Simulation summary

Formula & Space group & Case & Method & Result & observed \\
\hline
In$_2$SnBi$_2$ & C2/m & (100) in-plane biaxial strain of -1% & r2SCAN meta-GGA & lattice parameter along the a axis 9.193 Å; cell parameter along the b axis 5.877 Å; lattice constant c 11.44 Å; ρ$_{calc}$ 8.649 g/cm³; mean NN distance 3.163 Å; shortest Sn–neighbor distance in the first coordination shell 3.086 Å & - \\
Rb$_3$K$_3$Hg$_3$Te$_2$Se & Imm2 & 1 GPa & r2SCAN meta-GGA & lattice parameter along the a axis 5.776 Å; cell parameter along the b axis 17.38 Å; lattice constant c 8.234 Å; ρ$_{calc}$ 5.264 g/cm³; mean NN distance 3.465 Å; shortest Rb–neighbor distance in the first coordination shell 3.400 Å & - \\
Sr$_2$ScO$_3$Cl & P4/nmm & +1.5% uniaxial strain parallel to [110] & r2SCAN meta-GGA & lattice parameter along the a axis 4.106 Å; lattice constant c 14.05 Å; ρ$_{calc}$ 4.257 g/cm³; mean NN distance 2.289 Å; shortest Cl–neighbor distance in the first coordination shell 2.961 Å; longest Cl bond length in the first coordination shell 3.611 Å & unstrained Sr2ScO3Cl (P4/nmm): a = 4.081, c = 14.111 Å (single crystal, X-ray diffraction) \\
LiZn2AlO4 & I-42m & - & r2SCAN meta-GGA & lattice parameter along the a axis 4.483 Å; lattice constant c 8.678 Å; ρ$_{calc}$ 4.356 g/cm³; mean NN distance 1.848 Å & - \\